formula, space group, system, functional, remark, result, measured
ErNi2Sn, "Fm-3m, #225", -, r2SCAN, -, V/N 16.3 Å³ per atom, -
BaAu5, P6/mmm, (11-21) surface, r2SCAN, -, surface energy σ 0.71 J/m2, -
bismuth(III) iodide (BiI3), "Cmcm, #63", -, optB86b-vdW, -, net magnetic moment μ 0.00 μ_B/atom, -
tin defect in Al27Ga19In2N48, -, -, HSE (32% exact exchange), -, energy relative to the unstrained binaries 33 meV per cation, -
K2Zn3O4, "C2/c, #15", -, r2SCAN, -, crystal density 4.30 g/cm³; E_compound − E_competing phases -17 meV/atom; cohesive energy of the solid 3.53 eV atom⁻¹, -
WS2 grown at 900 °C (anion share 0) with Nb at a doping level of 10^15.6 cm⁻³, -, -, VASP (PBEsol with hybrid band edges), -, log10 of the free hole concentration p in cm⁻³ 15.39; dopant chemical potential relative to saturation -1.42 eV, -
Be-doped CuAlO2 (10^15 cm⁻³) grown at 900 °C with an anion share of 1 and a Cu share of 1, -, -, VASP (PBEsol with hybrid band edges), -, common logarithm of the compensating charge per cubic centimetre 17.3; dopant chemical potential relative to saturation -0.427 eV, -
MnClF, P4/mmm, -, r²SCAN+rVV10, -, net magnetic moment μ 0.00 μ_B/atom, -
RaSrNi2Si2 (010), "Pmc21, #26", treated as non-magnetic, r2SCAN, -, surface energy σ 0.52 J/m2, -
La3Ga, "Pm-3m, #221", -, PBE, -, ΔH_f -0.26 eV atom⁻¹, -
Ra3LaCoO6, R-3c, "(12-32) surface, no spin", r2SCAN, -, surface energy σ 0.83 J/m2, -
Hg3Te2Cl2, I213, -, r²SCAN+rVV10, -, crystal density 7.63 g/cm³; E_compound − E_competing phases -59 meV/atom; cohesive energy of the solid 1.96 eV atom⁻¹, density 7.12 g/cm³ (powder)
PuPd2Si2, "I4/mmm, #139", -, r2SCAN, -, ΔH_f -0.84 eV atom⁻¹, -
SnO grown at 610 °C (anion share 1) with Na at a doping level of 10^17.4 cm⁻³, -, -, our DFT code (r²SCAN), "in holes, at the solubility limit", log10 doping limit (cm⁻³) 20.00, -
Hf2RePd, Fm-3m, (110) surface, r²SCAN+rVV10, -, vacuum work function 4.42 eV, -
CuPN2, I-42d, -, r2SCAN, -, bulk modulus K 222 GPa, -
tuite (tricalcium orthophosphate), -, -, r²SCAN+rVV10, -, V/N 11.2 Å³ per atom, volume 11.42 Å³/atom (diffraction)
CsCl-type RhIn (211), -, -, r²SCAN+rVV10, -, vacuum work function 4.45 eV, -
ThRu2Be3, P6/mmm, -, r2SCAN, -, V/N 14.2 Å³ per atom, -
CsLaSiS4, "Pnma, #62", -, r²SCAN+rVV10, -, crystal density 3.67 g/cm³; E_compound − E_competing phases -56 meV/atom; cohesive energy of the solid 4.91 eV atom⁻¹, "CsLaSiS4 (orthorhombic): density 3.659 g/cm³ (single crystal, calculated from X-ray cell)"
K2WO4, C2/m, -, r2SCAN, -, crystal density 4.24 g/cm³; E_compound − E_competing phases -105 meV/atom; cohesive energy of the solid 5.38 eV atom⁻¹, density 4.208 g/cm³ (monoclinic)
MAX-phase Mo2GaC, -, -, r2SCAN, -, crystal density 8.58 g/cm³; cohesive energy of the solid 5.55 eV atom⁻¹; total DOS at the Fermi energy 0.542 per eV per atom, density 8.79 g/cm³ (theoretical density from lattice parameters)
GaAs grown at 800 °C (anion share 0.3) with Zn at a doping level of 10^18.7 cm⁻³, -, -, HSE (33% exact exchange) with PBEsol spin-orbit shift, -, acceptor energy level 0.0236 eV, -
In(OH)2F, "Cc, #9", -, r2SCAN, -, crystal density 4.37 g/cm³; cohesive energy of the solid 3.94 eV atom⁻¹, -